Computed values

crystal	space group	case	experiment	theory	result
monoclinic Rb2ZrCl2I4	C2/m	Hf_{Zr}, 1 in every 4 substituted	-	PBE0	theoretical widest band gap in the vicinity of the Fermi level 3.672 eV; theoretical HOMO-LUMO energy gap ΔEHL 3.672 eV
elpasolite Rb2NaCrF6	-	-	-	HSE06 hybrid DFT	theoretical widest band gap in the vicinity of the Fermi level 5.848 eV; theoretical HOMO-LUMO energy gap ΔEHL 5.848 eV; highest spin magnetic moment among all atomic sites 2.584 Bohr magnetons
monoclinic In3Ga3SeTe5	Cm	-	-	SCAN+rVV10	theoretical widest band gap in the vicinity of the Fermi level 0.987 eV; theoretical HOMO-LUMO energy gap ΔEHL 0.987 eV
wurtzite-stannite Ag2HgSnSe4	-	Cd_{Hg}, 1 in every 4 substituted	-	PBEsol0	theoretical widest band gap in the vicinity of the Fermi level 1.023 eV; theoretical HOMO-LUMO energy gap ΔEHL 1.023 eV
monoclinic Ge6S3Se2Te	Cm	P_{Se} (site 2 of 2), 1 in every 6 substituted	-	HSE06 hybrid DFT	theoretical widest band gap in the vicinity of the Fermi level 0.274 eV; theoretical HOMO-LUMO energy gap ΔEHL 0.000 eV
Ge4Se3Te	Pm	-	-	HSE06 hybrid DFT	theoretical widest band gap in the vicinity of the Fermi level 1.057 eV; theoretical HOMO-LUMO energy gap ΔEHL 1.057 eV
trigonal TiSn4S2Se8	P3m1	-	-	HSEsol+SOC	theoretical widest band gap in the vicinity of the Fermi level 0.547 eV; theoretical HOMO-LUMO energy gap ΔEHL 0.547 eV
trigonal AgAlS2	P3m1	Na_{Ag}, 25% Na-doped	undoped AgAlS2 (I-42d): band gap = 3.13 eV (single crystal, room-temperature gap)	MN15	theoretical widest band gap in the vicinity of the Fermi level 4.746 eV; theoretical HOMO-LUMO energy gap ΔEHL 4.746 eV
orthorhombic ordered In0.25Ga0.75P	Amm2	-	-	HSE06 hybrid DFT	theoretical widest band gap in the vicinity of the Fermi level 1.929 eV; theoretical HOMO-LUMO energy gap ΔEHL 1.929 eV
LiBaP	P-6m2	-	-	TM	theoretical widest band gap in the vicinity of the Fermi level 0.684 eV; theoretical HOMO-LUMO energy gap ΔEHL 0.684 eV
orthorhombic ordered Cd0.5Hg0.5S0.25Te0.75	Pmm2	neutral V_{Hg} (next to 4 Te), calculated in a cell of 32 atoms	-	r2SCAN meta-GGA	theoretical widest band gap in the vicinity of the Fermi level 0.458 eV; theoretical HOMO-LUMO energy gap ΔEHL 0.000 eV
chalcopyrite AgGaSe2	I-42d	-	band gap = 1.8 eV (powder, optical band gap)	r2SCAN0	theoretical widest band gap in the vicinity of the Fermi level 2.422 eV; theoretical HOMO-LUMO energy gap ΔEHL 2.422 eV
monoclinic ordered Si0.5Ge0.4Sn0.1	Cm	neutral Sn_{Ge} (next to 2 Ge, 1 Si and 1 Sn), calculated in a cell of 30 atoms	-	GFN1-xTB (tight binding)	theoretical widest band gap in the vicinity of the Fermi level 0.236 eV; theoretical HOMO-LUMO energy gap ΔEHL 0.236 eV
orthorhombic ordered Ga0.875Al0.125Sb	Pmm2	neutral V_{Ga} (site 2 of 5), calculated in a cell of 32 atoms	-	HSE06 hybrid DFT	theoretical widest band gap in the vicinity of the Fermi level 0.559 eV; theoretical HOMO-LUMO energy gap ΔEHL 0.000 eV
Pb4Zr3TiO12	Cm	-	-	DFT (PBEsol)	theoretical widest band gap in the vicinity of the Fermi level 2.814 eV; theoretical HOMO-LUMO energy gap ΔEHL 2.814 eV
monoclinic TiSnSe4	P2/c	-	-	M08-HX	theoretical widest band gap in the vicinity of the Fermi level 2.889 eV; theoretical HOMO-LUMO energy gap ΔEHL 2.889 eV